ScZr (space group P-6m2); r2SCAN meta-GGA; volume per atom 24.0 Å3/atom
Ho4PS3 (space group I4/mmm); r2SCAN meta-GGA; volume per atom 20.9 Å3/atom
Ag3Ga8Na3 (space group Immm); r2SCAN meta-GGA; volume per atom 19.2 Å3/atom
NaLaMgWO6 (space group C2/m); r2SCAN meta-GGA; volume per atom 12.0 Å3/atom; vs measured: volume = 12.05 Å³/atom (diffraction)
O4VZr (space group I41/a); r2SCAN meta-GGA; volume per atom 10.7 Å3/atom
HfIrSn (space group P-62m); r2SCAN meta-GGA; volume per atom 19.0 Å3/atom
AlCu2InSe4 (space group I-4); r2SCAN meta-GGA; volume per atom 23.1 Å3/atom
Gd3YO6 (space group R-3); r2SCAN meta-GGA; volume per atom 15.6 Å3/atom